Formula & Space group & Case & Method & Remark & Calculated band gap [eV] & lab value \\
\hline
C$_{6}$H$_{8}$O$_{5}$ & P2/c & under 1 GPa & HSE06+D3 & - & 3.94 & - \\
KNaMnCl$_{6}$ & P312 & - & HSE06 & - & 2.43 & - \\
zinc monoxide & - & under biaxial strain of +2.4% in the (10$\bar{1}$0) plane & r2SCAN & - & 1.10 & unstrained ZnO (wurtzite, P63mc): band gap = 3.37 eV \\
HfNb$_{2}$MoC$_{4}$ & C2/m & under uniaxial strain of -0.75% in the [001] direction & vdW-DF-C09 & - & 0.00 & - \\
MnCo$_{4}$In$_{3}$ & R$\bar{3}$m & under biaxial strain of +1.5% in the (0001) plane & PBEsol+DMFT & - & 0.00 & - \\
Ir2Rh3Ag & P3m1 & +1.5% uniaxial strain along [0001], other dimensions held & SCAN+rVV10 & - & 0.00 & - \\
YNi4Cd & F-43m & - & HSE06 & - & 0.00 & - \\
barium lanthanum ruthenium oxide (Ba2LaRuO6) & R-3, rhombohedral & -1.6% [1-100] uniaxial strain & HSE06 & - & 2.23 & - \\
weberite Na$_{2}$NiCrF$_{7}$ & - & under biaxial strain of -1.5% in the (001) plane & PBE0 & - & 6.10 & - \\
NbSn$_{4}$S$_{8}$Se$_{2}$ & P3m1 & - & r2SCAN & - & 0.00 & - \\
Sc$_{6}$SnGeTe$_{4}$ & C2/m & - & HSEsol & - & 0.00 & - \\
TiMo$_{3}$Si$_{2}$C$_{6}$ & P3m1 & - & vdW-DF-cx & - & 0.00 & - \\
C$_{6}$H$_{4}$Te$_{4}$ & P2$_{1}$/c & - & HSE06+D3 & - & 1.02 & - \\
fluorite americium(IV) oxide & - & - & AM05+U & doubtful & 0.00 & - \\
ScTiHfN & P$\bar{3}$m1 & - & TPSS & - & 0.00 & - \\
Mg2PbZnTe4 & Pm & +1.5% uniaxial strain along [100] & HSE06 & - & 1.23 & - \\
orthorhombic CaTiO3 & Pnma & - & PBEsol & - & 2.43 & band gap = 3.6 eV (orthorhombic) \\
BeGa2SiN4 & I-42m & - & DD-r2SCANH & - & 5.37 & - \\
thiocarbamide & P2$_{1}$/c & under 8 GPa & LDA & - & 3.48 & - \\
CoAg$_{2}$Cu$_{2}$ & I4/mmm & +2% biaxial strain parallel to (001), zero out-of-plane strain & PBEsol+DMFT & - & 0.00 & - \\
TaW3Ni2 & Cmmm & - & r2SCAN & - & 0.00 & - \\
neon & Im$\bar{3}$m & - & LDA & - & 12.05 & Ne (solid): band gap = 21.58 eV (from exciton series limit, J=3/2) \\
SnCd$_{5}$SeTe$_{5}$ & Cm & constrained to the SnGe$_{5}$SeTe$_{5}$ lattice & PBEsol & - & 0.00 & - \\
Mo2GaC MAX phase & P63/mmc & +1.5% uniaxial strain along [11-20] & PBEsol & - & 0.00 & unstrained Mo2GaC (P63/mmc): band gap = 0 eV (a metal, no gap) \\
C$_{10}$H$_{6}$Ga$_{2}$F$_{4}$N$_{4}$ & C2/m & - & HISS & - & 5.46 & - \\
niobium dicarbide & P6/mmm & constrained to the NbB$_{2}$ lattice & HSE06 & - & 0.00 & - \\
Cs$_{2}$Eu$_{2}$PAs & P4mm & - & HSE06 & doubtful & 1.33 & - \\
C$_{6}$H$_{8}$Cl$_{2}$N$_{2}$Pd & P2/c & - & HSE06 & - & 2.85 & - \\
ZnMn$_{2}$SnO$_{6}$ & R3 & ferromagnetic & evGW0@r2SCAN & - & 0.88 & - \\
LaPd$_{4}$Ga & Cmmm & - & HSE06 & - & 0.00 & - \\
InAl$_{5}$As$_{3}$P$_{3}$ & P3m1 & under 1.5 GPa & r2SCAN50 & - & 3.34 & - \\
Cu3PSe4 & Pmn21 & -3% biaxial strain in the (001) plane & r2SCAN & - & 0.53 & Cu3PSe4 (Pmn21): optical gap = 1.4 eV (at room temperature, by diffuse reflectance, on a powder) \\